First-principles data

Calculations on TaTi3Si4 (space group Pmmm) (+4.5% biaxial strain in the (001) plane) with PET-MAD-S 1.6 (machine-learned potential) yield an energy relative to the unstrained cell of 36.73 meV/atom and a mean in-plane stress, positive in tension of 8.230 GPa.
Calculations on Ruddlesden-Popper Sr2MnO4 with GGA-PBE yield a magnetic moment of 0.4 μB per atom.
With rVV10, we obtain for ReTiMo2Te8 (space group Pmm2) a formation energy of -0.1 eV per atom.
Calculations on TiZrO4 (space group No. 59) with GGA-PBE yield a computed band gap of 2.2 eV. When TiZrO4 (alloy, Pbcn) is measured, the band gap is 3.65 eV (diffuse reflectance at room temperature).